[r2SCAN] C2Sr (#12): volume per atom = 17.1 Å3/atom [measured: C2Sr (I4/mmm): volume = 19.09 Å³/atom (diffraction)]
[r2SCAN] GeO2Ti2 (#194): total magnetic moment per atom = 0.00 μ_B/atom
[r2SCAN] B8Cr3Ti (#160): total magnetic moment per atom = 0.00 μ_B/atom
[r2SCAN] NbO5P (#20): mass density = 4.34 g/cm^3, cohesive energy = 5.86 eV/atom
[r2SCAN] (01-12)-oriented AlBiNaO6Os surface (#146) (remark: may be polar): γ_surf = 1.15 J/m^2
[r2SCAN] Au2Cs4Pt (#122): volume per atom = 42.0 Å3/atom
[DD-r2SCANH with spin-orbit coupling] NaNbO3 (Cmcm): calculated energy band gap = 4.62 eV [measured: NaNbO3 (Pbcm): band gap = 3.48 eV]
[r2SCAN] As4Ba3Fe4P2Zn2 (#107): mass density = 5.87 g/cm^3, cohesive energy = 3.83 eV/atom, total density of states (TDOS) at EF = 0.056 per eV per atom
[HSE06] Mo2O12Y5 (#12): calculated energy band gap = 1.27 eV
[r2SCAN+rVV10] As2Sb4Te3 (#2): mass density = 6.18 g/cm^3, energy relative to the most stable decomposition products = 13 meV per atom, cohesive energy = 2.82 eV/atom, total density of states (TDOS) at EF = 0.03 per eV per atom
[r2SCAN] CaZnSnN2 (Pbca): volume per atom = 14.7 Å3/atom
[r2SCAN] B12Hf (#225): volume per atom = 7.7 Å3/atom
[PBEsol] (110)-oriented Ca2CoPd2Si surface (#12), no spin: γ_surf = 1.15 J/m^2
[r2SCAN] (101)-oriented GeO2 surface (#14): γ_surf = 1.33 J/m^2
[r2SCAN] GdN4NbSi (#70): volume per atom = 13.2 Å3/atom
[r2SCAN] Cr3P2Si (#62): compression modulus = 98 GPa
[r2SCAN] AlMo4N5 (#160): mass density = 8.22 g/cm^3, energy relative to the most stable decomposition products = 103 meV per atom, cohesive energy = 5.66 eV/atom, total density of states (TDOS) at EF = 0.30 per eV per atom
[r2SCAN] (105)-oriented CoFeMn surface (#107): γ_surf = 2.23 J/m^2
[r2SCAN] (10-11)-oriented GeHoLi surface (#189): γ_surf = 1.28 J/m^2
[r2SCAN] B3C4Tm4 (#2): volume per atom = 12.9 Å3/atom
[r2SCAN+rVV10] ordered Hg0.75Zn0.25Te (#121): rigidity modulus = 16 GPa, Young modulus = 42 GPa
[r2SCAN+rVV10] Sb2Sn2Te5 (#164): total magnetic moment per atom = 0.00 μ_B/atom
[r2SCAN+U] Al2O4Ti (#227) (remark: the magnetic order is undecided): largest atom-resolved magnetic moment = 1.33 Bohr magnetons, saturation magnetisation μ_0M_s = 0.33 T, energy advantage of parallel spin alignment over the best alternative arrangement = 0.0 meV per magnetic atom
[r2SCAN+rVV10] CN2Y4 (#166): ΔEf = -1.28 eV/atom
[r2SCAN] CoGaNV3 (#198): total magnetic moment per atom = 0.26 μ_B/atom
[r2SCAN+rVV10] O2SeZn3 (#9): total magnetic moment per atom = 0.00 μ_B/atom
[r2SCAN] Nb5N2 (P-1): ΔEf = -0.89 eV/atom
[r2SCAN] ordered Mg0.25Zn0.75S (#5): compression modulus = 80 GPa
[r2SCAN] Ca2TaTe4 (#55): volume per atom = 31.0 Å3/atom
[derived from G0W0 from HSE06] Cl12K2Pt3Ti (#2), start: HSE06: band gap increase from HSE06 to G0W0 = 1.32 eV
[r2SCAN] B4BeH2O8 (#4): ΔEf = -2.31 eV/atom
[r2SCAN+rVV10] CO2Ti2 (#31): energy relative to the most stable decomposition products = 70 meV per atom, cohesive energy = 7.03 eV/atom, total density of states (TDOS) at EF = 0.06 per eV per atom